Calculated properties

1. Sc2TaNbO8 [P2], -1.2% uniaxial strain along [100]: DFT-LDA me* 2.00 m₀
2. CdHgSeTe [No. 160], at a pressure of 3 GPa: DFT-LDA frequency of the lowest Γ-point optical mode (negative values denote imaginary frequencies) 15.60 1/cm
3. TaMoPt2Se8 [No. 187], -0.8% [1-100] uniaxial strain: r2SCAN+rVV10 lattice constant a 3.438 Å, cell parameter along the c axis 25.08 Å, theoretical density 8.360 g cm⁻³, average nearest-neighbor distance ⟨dNN⟩ 2.548 Å, shortest Se nearest-neighbour distance 2.500 Å, first-shell Se bond distance (max.) 2.594 Å
4. TiS2 [No. 122]: MACE-MPA-0 (machine-learned potential) average volume per atom 27.4 Å3/atom [measured: TiS2 (C2/m): volume 39.12 Å³/atom (diffraction)]
5. HfFe6Ge6 [No. 191], NSP calculation: GGA-PBEsol energy difference E − E(FM start) 138.0 meV per Fe atom
6. ZnAl2S4, 2D sheet: PBE+D3(BJ) (remark: doubtful) work function 3.19 eV
7. wurtzite CdSe: PET-OMat-S+D3(BJ) (machine-learned potential) average volume per atom 28.7 Å3/atom [measured: volume 28.05 Å³/atom (diffraction)]
8. ordered In0.5Ga0.5N [No. 115], +1.5% [001] uniaxial strain: SevenNet-l3i5 (machine-learned potential) average volume per atom 13.9 Å3/atom
9. Mo3Pd [No. 221], with the lattice vectors of Mo3Ni: MACE-MPA-0 (machine-learned potential) Hill shear modulus 75.66 GPa, VRH-averaged elastic modulus E 211.5 GPa, elastic constant C11 387.8 GPa, elastic constant C12 322.3 GPa, elastic constant C44 131.1 GPa, Voigt-Reuss-Hill Poisson ratio ν_VRH 0.398
10. SrCaNi5Zn5 [No. 35], -1.5% [100] uniaxial strain: DFT-LDA density of states N(E) averaged over approximately EF ± 0.4 eV 0.522 states/eV per atom, strain energy 1.385 meV per atom, applied uniaxial stress (σ > 0 for tension) -1.985 GPa
11. InBN2 [No. 31]: MACE-MPA-0+D3(BJ) (machine-learned potential) frequency of the lowest Γ-point optical mode (negative values denote imaginary frequencies) 89.13 1/cm
12. MnSe [I-4m2], -3.6% biaxial strain in the (110) plane: SevenNet-0 (machine-learned potential) (remark: doubtful) average volume per atom 25.8 Å3/atom [measured: unstrained MnSe (P63mc): volume 24.70 Å³/atom (diffraction)]